Calculated properties

Task: estimate the r2SCAN+U result for Fe3CrO6 in Ia-3.
Answer: atomic volume 10.3 A^3/atom

Task: estimate the r²SCAN result for the (120) surface of Fe4Nb4P4Ta in I4/m, No. 87.
Answer: surface formation energy 2.39 J m-2

Q: What does r2SCAN+rVV10 give for F2RuS in P2_1, No. 4?
A: The calculated bandgap energy is 0.00 eV.

Q: What does HSE06+D3 give for C2N4O4S3 in C2/c, No. 15?
A: The ΔE_f is 0.26 eV per atom.

Task: estimate the HSE06 result for B2Be3O11Sc2Sr2 in I-4m2, No. 119.
Answer: calculated bandgap energy 5.67 eV

Q: What does r2SCAN+DMFT at 600 K with a fixed double counting, paramagnetic give for C6Co3ThY5 in Imm2, No. 44 (double counting: fixed, bands: r2scan, kelvin: 600)?
A: The E_g (DMFT, paramagnetic) is 0.0 eV, the largest long-lived local moment of the paramagnet along a single axis from dynamical mean-field theory is 1.12 μ_B and the largest DMFT instantaneous local moment m_inst along the spin quantisation axis is 1.69 μ_B.

Q: What does r2SCAN+rVV10 give for TaTe5Y2 in P-1, No. 2?
A: The net magnetization is 0.00 μB/atom.

Q: What does r²SCAN give for S3SnZr in Pnma, No. 62?
A: The calculated minimum vertical gap between the valence and conduction bands is 1.26 eV.
As measured, it has a band gap of 1.16 eV (powder, optical measurement).

Task: estimate the HSE06 result for Cs4SnTe4 in P-43m, No. 215.
Answer: calculated bandgap energy 2.10 eV

Q: What does r²SCAN give for AlCo3Zr2 in R-3m, No. 166?
A: The net magnetization is 0.00 μB/atom.

Q: What does r2SCANh give for Hf2N2S in P-3m1, No. 164?
A: The calculated minimum vertical gap between the valence and conduction bands is 2.97 eV, the calculated energy gap including spin-orbit interaction is 1.78 eV, the crystal density is 9.75 g/cc and the ΔE vs. competing phases is 15 meV atom⁻¹.

Q: What does r2SCAN+rVV10 give for Cu2ZnFe2Al2Te8 in Cmm2?
A: The ΔE_f is -0.27 eV per atom.

Q: What does r²SCAN give for BS3SbSe in P2_1/c, No. 14?
A: The net magnetization is 0.00 μB/atom.

Q: What does r2SCAN+rVV10 give for cristobalite-type BO4P in I-4, No. 82?
A: The net magnetization is 0.00 μB/atom.

Task: estimate the r²SCAN result for Mn3Al in I4/mmm.
Answer: bulk modulus K 100 GPa

Q: What does r²SCAN give for Al3C2 in P-3m1, No. 164?
A: The crystal density is 2.87 g/cc, the ΔE vs. competing phases is 67 meV atom⁻¹ and the cohesion energy is 5.34 eV per atom.